{"compound": "Ta₂HfC₂Si", "space_group": "P-3m1", "system": "at a pressure of 10 GPa", "method": "DFT (PBEsol)", "calculated band gap E_g [eV]": 0.00}
{"compound": "NbW3S3Se5", "space_group": "Pm", "system": "+3.6% biaxial strain in the (001) plane, other dimensions held", "method": "GFN1-xTB (tight binding)", "calculated band gap E_g [eV]": 0.00}
{"compound": "Ge₅Si₃", "space_group": "P3m1", "system": "biaxial ε_∥ = +1.5%, (0001) plane", "method": "DFT (LDA)", "calculated band gap E_g [eV]": 0.16}
{"compound": "SnGe3Si2N8", "space_group": "Pm", "method": "HSE06@PBE", "calculated band gap E_g [eV]": 3.58}
{"compound": "GaIn₃P₄", "space_group": "P-43m", "system": "biaxial ε_∥ = -2.4%, (111) plane", "experiment": "In0.75Ga0.25P (P63mc): band gap 1.6 eV (nanostructure, 10 K, photoluminescence assigned to band-to-band emission)", "method": "HSE06@PBE", "calculated band gap E_g [eV]": 1.44}
{"compound": "ScAs", "space_group": "Fm-3m", "system": "in the ScP lattice", "experiment": "unstrained ScAs (Fm-3m): band gap 0 eV (metallic, no gap)", "method": "hybrid DFT (HSE06)", "calculated band gap E_g [eV]": 0.00}
{"compound": "PbCdS2", "space_group": "R-3m", "system": "on the lattice of PbCdSe2", "method": "DFT (PBEsol)", "calculated band gap E_g [eV]": 0.91}
{"compound": "InLi₂Si", "space_group": "P6₃/mmc", "system": "at a pressure of 2 GPa", "method": "DFT (LDA)", "calculated band gap E_g [eV]": 0.00}
{"compound": "B20 RuGe", "space_group": "P213", "experiment": "band gap 0.15 eV (B20 cubic, ceramic, electrical resistivity)", "method": "GW (G0W0 from PBE)", "remark": "doubtful: the step to a band edge, which was taken from another method's bands, may not hold here", "calculated band gap E_g [eV]": 0.24}
{"compound": "hexagonal close-packed La", "system": "hcp (A3) input geometry", "experiment": "La (phase not stated): band gap 0 eV (a metal, no gap)", "method": "DFT (PBE)", "calculated band gap E_g [eV]": 0.00}
{"compound": "Ge3Si3N8", "space_group": "P-6", "system": "-2% biaxial strain in the (0001) plane", "method": "DFT (PBE)", "calculated band gap E_g [eV]": 3.19}
{"compound": "Sn₂ZnHgO₆", "space_group": "R3", "system": "biaxial ε_∥ = -1.2%, (0001) plane", "method": "HSE06@PBE", "calculated band gap E_g [eV]": 2.08}
{"compound": "WMoS₄", "space_group": "P-6m2", "experiment": "WMoS4 (alloy, P63/mmc): band gap 1.4 eV (photoluminescence at ambient conditions)", "method": "GW (G0W0 from PBE)", "calculated band gap E_g [eV]": 1.38}
{"compound": "ZrHf₄CN₄", "space_group": "R3m", "system": "biaxial ε_∥ = +2%, (0001) plane", "method": "PW91", "calculated band gap E_g [eV]": 0.00}
{"compound": "AgLi₅O₂S", "space_group": "P4/mmm", "system": "+1.5% [100] uniaxial strain, lateral dimensions fixed", "method": "PBE0@PBE", "calculated band gap E_g [eV]": 4.25}
{"compound": "Li2HfWO6", "space_group": "R3", "system": "-1.5% uniaxial strain along [0001]", "method": "HSE06@PBE", "calculated band gap E_g [eV]": 4.90}
{"compound": "InGa3Te4", "space_group": "P3m1", "system": "+1% uniaxial strain along [1-100]", "method": "HSE06@PBE", "calculated band gap E_g [eV]": 0.59}
{"compound": "ScNbO4", "space_group": "P-4m2", "system": "at 12 GPa", "experiment": "ScNbO4 (monoclinic wolframite-type, P2/c) at ambient pressure: band gap 4.8 eV (powder, UV-vis diffuse reflectance)", "method": "hybrid DFT (HSE06)", "calculated band gap E_g [eV]": 3.31}
{"compound": "TeMoO6", "space_group": "P4mm", "method": "DFT (LDA)", "calculated band gap E_g [eV]": 0.00}
{"compound": "Ga2STe2", "system": "sheet", "method": "DFT (PBEsol)", "calculated band gap E_g [eV]": 0.00}
{"compound": "In₆AsSb₅", "space_group": "P3m1", "system": "biaxial ε_∥ = +3%, (0001) plane", "method": "DFT (r2SCAN)", "remark": "doubtful: the gap is so narrow that the bands may be crossed or inverted", "calculated band gap E_g [eV]": 0.05}
{"compound": "CdBaPF", "space_group": "P4/nmm", "method": "HSE06@PBE", "calculated band gap E_g [eV]": 1.87}
{"compound": "Rb2Pt3S4", "space_group": "Fmmm", "method": "HSEsol", "calculated band gap E_g [eV]": 2.41}
{"compound": "SiGe", "space_group": "Pmna", "system": "biaxial ε_∥ = -2%, (001) plane", "experiment": "Si0.5Ge0.5 (alloy, amorphous): optical gap 1.45 eV (film, hydrogenated a-Si,Ge:H, about 50 at.% Ge, glow discharge, Tauc plot)", "method": "GW (G0W0 from PBE)", "calculated band gap E_g [eV]": 0.70}
{"compound": "MoWTe₄", "space_group": "Pmma", "method": "DFT (LDA)", "calculated band gap E_g [eV]": 0.75}
{"compound": "TlSe-type InKS₂", "space_group": "I4/mcm", "system": "in the TlInS₂ lattice", "method": "HSE06@PBE", "calculated band gap E_g [eV]": 3.18}
{"compound": "stannite Cu2ZnGeSe4", "space_group": "I-42m", "system": "+2% biaxial strain in the (001) plane", "experiment": "unstrained Cu2ZnGeSe4 (tetragonal): band gap 1.63 eV", "method": "DFT (PBEsol)", "calculated band gap E_g [eV]": 0.00}
{"compound": "Bi₂AlIn", "space_group": "Pmmm", "method": "PBEsol+D3", "calculated band gap E_g [eV]": 0.00}
{"compound": "galena (PbS)", "space_group": "Fm-3m", "system": "biaxial ε_∥ = -1%, (001) plane", "experiment": "unstrained PbS (Fm-3m): band gap 0.41 eV (bulk)", "method": "HSE06@PBE", "calculated band gap E_g [eV]": 0.78}
{"compound": "Th2S3-type Ti₂O₃", "space_group": "Pnma", "experiment": "Ti2O3 (corundum, R-3c): band gap 0.1 eV (earlier experiment)", "method": "DFT (PBE)", "remark": "doubtful: the gap is so narrow that the bands may be crossed or inverted", "calculated band gap E_g [eV]": 0.12}
{"compound": "TaTlS₃", "space_group": "Pnma", "experiment": "band gap 0.78 eV (chain structure of edge-sharing double octahedra, powder, optical measurement)", "method": "DFT (r2SCAN)", "calculated band gap E_g [eV]": 0.74}
{"compound": "AlScYN₃", "space_group": "P2/c", "method": "hybrid DFT (HSE06)", "calculated band gap E_g [eV]": 1.40}